Computed values

## Mg2Pd3Sb (P-3m1, no. 164), (0001) in-plane biaxial strain of +2.4%, no out-of-plane cell relaxation
HSEsol results
density of states within about 0.2 eV of the Fermi level: 0.302 states/eV per atom
mean in-plane stress, positive in tension: 5.772 GPa

## OsCu5 (Cmmm, no. 65), in the OsPt5 lattice
PBEsol results
density of states within about 0.2 eV of the Fermi level: 0.933 states/eV per atom

## CaAuSb (P63mc), -1.2% uniaxial strain along [1-100]
PBEsol results
density of states within about 0.2 eV of the Fermi level: 0.061 states/eV per atom
energy relative to the unstrained cell: 0.962 meV/atom
uniaxial stress, positive in tension: -1.095 GPa

## Sn3HgS4 (Cmmm, no. 65)
r²SCAN results
density of states within about 0.2 eV of the Fermi level: 0.160 states/eV per atom
shear modulus (Hill average): 19.41 GPa
Young's modulus (Hill average): 52.71 GPa
Poisson's ratio (Hill average): 0.358
longitudinal speed of sound in a polycrystal: 3.810 km/s
transverse speed of sound in a polycrystal: 1.792 km/s

## Cu3Ir4Ga2 (P-3m1, no. 164)
r²SCAN results
density of states within about 0.2 eV of the Fermi level: 0.707 states/eV per atom

## TiSn2Se6 (C2/m, no. 12), -3.6% uniaxial deformation along [010], cell otherwise fixed
r2SCAN+D3(BJ) results
density of states within about 0.2 eV of the Fermi level: 0.168 states/eV per atom
energy relative to the unstrained cell: 12.63 meV/atom
uniaxial stress, positive in tension: -4.331 GPa

## SnSeTe (P-3m1, no. 164), biaxial ε_∥ = +3%, (0001) plane
rVV10 results
remark: doubtful
density of states within about 0.2 eV of the Fermi level: 0.724 states/eV per atom
energy relative to the unstrained cell: 6.284 meV/atom

## MgMnNi4Au2N2 (I4/mmm), -3% biaxial strain in the (100) plane
vdW-DF-cx results
remark: not the ground state
density of states within about 0.2 eV of the Fermi level: 0.480 states/eV per atom
spin polarisation near the Fermi level: 2.93 %
largest spin moment on one atom: 3.025 μB

## HfZr2Pd (P4/mmm, no. 123)
BEEF-vdW results
density of states within about 0.2 eV of the Fermi level: 0.925 states/eV per atom

## AlAgZn (P-6m2, no. 187)
HSE06 results
density of states within about 0.2 eV of the Fermi level: 0.329 states/eV per atom

## LaNiC2 (Amm2, no. 38)
PBEsol results
density of states within about 0.2 eV of the Fermi level: 0.517 states/eV per atom
mean Fermi velocity: 2.936 10⁵ m/s
shear modulus (Hill average): 83.85 GPa
Young's modulus (Hill average): 211.5 GPa
Poisson's ratio (Hill average): 0.261
longitudinal speed of sound in a polycrystal: 6.169 km/s

## ordered Ta1.5Nb0.5W (P4/mmm, no. 123)
LDA (VWN) results
density of states within about 0.2 eV of the Fermi level: 0.965 states/eV per atom

## ZrTiAs (I4/mmm, no. 139)
AM05 results
density of states within about 0.2 eV of the Fermi level: 0.537 states/eV per atom

## HgPb3S3Se (Pmmm, no. 47)
r²SCAN results
density of states within about 0.2 eV of the Fermi level: 0.064 states/eV per atom

## fcc Ir (Fm-3m), +1.6% uniaxial strain along [110]
r2SCAN+rVV10 results
density of states within about 0.2 eV of the Fermi level: 0.901 states/eV per atom
mean Fermi velocity: 7.955 10⁵ m/s
Drude plasma energy (mean over directions): 10.66 eV
resistivity times mean free path, ρλ (mean over directions): 3.744 10⁻¹⁶ Ω m²
energy relative to the unstrained cell: 6.519 meV/atom
uniaxial stress, positive in tension: 9.135 GPa
lab value: Ir (Fm-3m): product of resistivity and mean free path 3.8 10⁻¹⁶ Ω m² (film, 295 K, by Fuchs' model, Fuchs-Sondheimer fit of resistivity against thickness)

## TaPt3 (Pm-3m)
r2SCAN+SOC results
density of states within about 0.2 eV of the Fermi level: 1.111 states/eV per atom
mean Fermi velocity: 2.506 10⁵ m/s

## LaCu2Ga2 (I4/mmm, no. 139)
PBEsol results
density of states within about 0.2 eV of the Fermi level: 0.588 states/eV per atom
elastic constant C11: 170.7 GPa
elastic constant C12: 41.23 GPa
elastic constant C13: 78.95 GPa
elastic constant C33: 122.4 GPa
elastic constant C44: -2.85 GPa

## Ti3In (I4/mmm), +1% uniaxial strain along [001]
rSCAN results
density of states within about 0.2 eV of the Fermi level: 0.820 states/eV per atom
mean Fermi velocity: 2.703 10⁵ m/s

## HgNi (Pm-3m, no. 221)
LDA results
density of states within about 0.2 eV of the Fermi level: 0.589 states/eV per atom
mean Fermi velocity: 5.656 10⁵ m/s

## In2Al3As3Bi2 (R3m, no. 160)
HSE06 results
density of states within about 0.2 eV of the Fermi level: 0.045 states/eV per atom

## Li2PtSb (F-43m, no. 216)
LDA (VWN) results
density of states within about 0.2 eV of the Fermi level: 0.302 states/eV per atom
mean Fermi velocity: 8.273 10⁵ m/s

## RuRhGa2 (P4/mmm, no. 123)
LDA results
density of states within about 0.2 eV of the Fermi level: 0.367 states/eV per atom
mean Fermi velocity: 5.906 10⁵ m/s

## Sc3GaO (P63/mmc)
PBEsol results
density of states within about 0.2 eV of the Fermi level: 1.039 states/eV per atom
shear modulus (Hill average): 65.25 GPa
Young's modulus (Hill average): 160.0 GPa
energy relative to the Pm-3m structure: 69.52 meV/atom
Poisson's ratio (Hill average): 0.226
longitudinal speed of sound in a polycrystal: 6.377 km/s

## TiTaNbIr (F-43m, no. 216)
LDA results
density of states within about 0.2 eV of the Fermi level: 0.756 states/eV per atom
mean Fermi velocity: 3.669 10⁵ m/s